Calculated properties

Sr2CuCrO3S (Pmmn), spins up-up-down-down by HSE06 hybrid DFT (remark: doubtful: the k-mesh, or the interpolation on it, may be too coarse) => energy relative to the ferromagnetically initialized state -49.98 meV per Cr atom
Sn2PtS6 (C2/m), -1% biaxial strain in the (001) plane by DD-r²SCANH => calculated band gap 2.37 eV
Cu4ZnCdGe2S2Se6 (Cm) by r2SCAN meta-GGA => volume per atom 21.6 Å3/atom
HfZrSi2C4 (P3m1) by HSE06 hybrid DFT => calculated band gap 1.47 eV
LaCuO3 (Pm-3m) by r2SCAN meta-GGA => volume per atom 11.3 Å3/atom; vs measured: LaCuO3 (P4/mmm): volume 11.59 Å³/atom (diffraction)
nickel tantalate (NiTa2O6) (Cmmm) by DFT (PBEsol) (remark: not the ground state) => largest atomic spin magnetic moment 1.523 μB; vs measured: NiTa2O6 (P42/mnm): ordered moment 1.93 μB (for Ni, at 2 K, by neutron diffraction, on a powder)
CsRbReO4 (I-4) by DFT (PBEsol) => ΔEf -1.70 eV atom⁻¹
Zr3Pd4As4 (I-42m), on the lattice of Zr3Pd4Sb4 by HSE06 hybrid DFT => calculated band gap 0.78 eV